First-principles data

Q: What does WC give for WRu3 in Pmmn?
A: The calculated band gap is 0.00 eV.

Task: estimate the WC result for Ni3Ag in Pm-3m (on the lattice of Ni3In).
Answer: calculated band gap 0.00 eV

Q: What does LDA (VWN) give for V2WSi6 in C222?
A: The calculated band gap is 0.00 eV.

Task: estimate the v2-sregTM result for NaGeN in P6_3mc.
Answer: calculated band gap 1.88 eV

As measured, BN (P-6m2) has an optical gap of 6.04 eV (deep-UV cryogenic micro-photoluminescence of the exciton).
Task: estimate the HSE06 result for BN in P-6m2.
Answer: calculated band gap 5.64 eV

Q: What does vdW-DF-cx give for Al4S4TeSe in Cm (-1.5% biaxial strain in the (100) plane)?
A: The calculated band gap is 0.76 eV.

Q: What does HSE06 give for InAl2GaAsBi3 in Pm?
A: The calculated band gap is 0.00 eV.

Q: What does HSE06 give for Cd3HgSe4 in I-42m?
A: The calculated band gap is 1.04 eV.

Task: estimate the HSE12s result for VNi2Si2 in I4/mmm (on the lattice of TaNi2Si2).
Answer: calculated band gap 0.00 eV

Measurements on RuSi (P213) find a band gap of 0.26 eV (electrical transport).
Q: What does SOGGA11 give for B20 RuSi?
A: The calculated band gap is 0.19 eV.

Task: estimate the evGW0@r²SCAN result for delafossite InCuO2 in R-3m.
Answer: calculated band gap 1.79 eV

Q: What does B3LYP give for Sc3AlN4 in Pm-3m (-2.25% uniaxial strain along [001], other dimensions held)?
A: The calculated band gap is 1.79 eV.

In experiments on unstrained BP (zinc blende, F-43m), the band gap is 2.0 eV.
Task: estimate the r²SCANh result for wurtzite BP in P6_3mc (+1% uniaxial strain along [11-20]).
Answer: calculated band gap 1.71 eV

Task: estimate the HISS+SOC result for half-Heusler LaPtBi.
Answer: calculated band gap 0.00 eV

Task: estimate the PBEsol result for ScInAl2N4 in C2/m (+1% biaxial strain in the (001) plane).
Answer: calculated band gap 1.90 eV

Q: What does DSH give for Mg2CuGaSe4 in I-42m?
A: The calculated band gap is 2.98 eV.